DFT results

rhodium bromide (RhBr$_3$) (C2/m), at 2 GPa; rVV10; lowest ω$_{opt}$(Γ) (< 0 if imaginary) 72.58 1/cm
PtSBr$_2$ (P2$_1$/m); r²SCAN+rVV10; lowest ω$_{opt}$(Γ) (< 0 if imaginary) 36.19 1/cm
hexagonal diamond Si (P63/mmc), +2% biaxial strain in the (11-20) plane, other dimensions held; spline MEAM (force field); lowest ω$_{opt}$(Γ) (< 0 if imaginary) 166.5 1/cm
tin chloride (SnCl$_4$) (C2/c), at 3 GPa; PET-MAD-S 1.6+D3(BJ) (machine-learned potential); lowest ω$_{opt}$(Γ) (< 0 if imaginary) 50.94 1/cm
SrPt$_2$Zn$_3$ intermetallic (P6/mmm); PET-MAD-S 1.6 (machine-learned potential); lowest ω$_{opt}$(Γ) (< 0 if imaginary) 88.25 1/cm
lithium hydride (LiH) (R3m), -3% biaxial strain in the (0001) plane; DFT-PBEsol; lowest ω$_{opt}$(Γ) (< 0 if imaginary) 236.7 1/cm; orientationally averaged electronic relative permittivity ε$_r$,∞ 4.456; polarization-averaged long-wavelength refractive index 2.111; birefringence n$_∥$ − n$_⊥$ relative to the optic axis 0.043 [experiment: unstrained LiH (Fm-3m): electronic permittivity 3.6 (table mostly at 300 K), refractive index 1.9 (prism indices at 436-589 nm extrapolated to infinite wavelength)]
MgHg3SeTe2S (Pm), on the lattice of MgCd3SeTe2S; PET-OMat-S (machine-learned potential); lowest ω$_{opt}$(Γ) (< 0 if imaginary) 14.05 1/cm
ZrSi$_2$C$_3$ (Imm2), on the lattice of TiSi2C3; DFT-HSE06; lowest ω$_{opt}$(Γ) (< 0 if imaginary) 164.4 1/cm
tantalum niobium vanadium nitride (TaNb$_3$VN$_5$) (P3m1); PET-OMat-S (machine-learned potential); lowest ω$_{opt}$(Γ) (< 0 if imaginary) 89.76 1/cm
SrB2HfO6 (R-3c); DFT-r2SCAN; lowest ω$_{opt}$(Γ) (< 0 if imaginary) 48.96 1/cm; orientationally averaged electronic relative permittivity ε$_r$,∞ 3.122; polarization-averaged long-wavelength refractive index 1.767; birefringence n$_∥$ − n$_⊥$ relative to the optic axis -0.127
NaSrCaInBr$_6$ (R3); HSE03+SOC; lowest ω$_{opt}$(Γ) (< 0 if imaginary) 40.93 1/cm
NbAgCu$_4$ intermetallic (F$\bar{4}$3m), on the lattice of NbRuCu4; SevenNet-0 (machine-learned potential); lowest ω$_{opt}$(Γ) (< 0 if imaginary) 77.29 1/cm
Ag$_2$Bi$_2$S$_3$Se (C2), on the lattice of Ag2Tl2S3Se; DFT-PBEsol; lowest ω$_{opt}$(Γ) (< 0 if imaginary) -38.03 1/cm
indium gallium aluminum antimonide (InGa$_4$AlSb$_6$) (P3m1), -1.5% uniaxial strain along [11-20]; DFT-PBEsol; lowest ω$_{opt}$(Γ) (< 0 if imaginary) 26.04 1/cm
SrMgZn (P4/nmm); DFT-PBEsol; lowest ω$_{opt}$(Γ) (< 0 if imaginary) 80.03 1/cm; phonon contribution to the basal-plane electrical resistivity at 300 K 12.21 μΩ cm; phonon resistivity ρ$_{ph}$ parallel to c at T = 300 K 56.29 μΩ cm; λ$_e$-ph 0.322; electron mean free path at 300 K 8.966 nm
delafossite CuInO$_2$ (R$\bar{3}$m), +3.6% shear strain between [11-20] and [1-100]; DFT-HSE06; lowest ω$_{opt}$(Γ) (< 0 if imaginary) 125.2 1/cm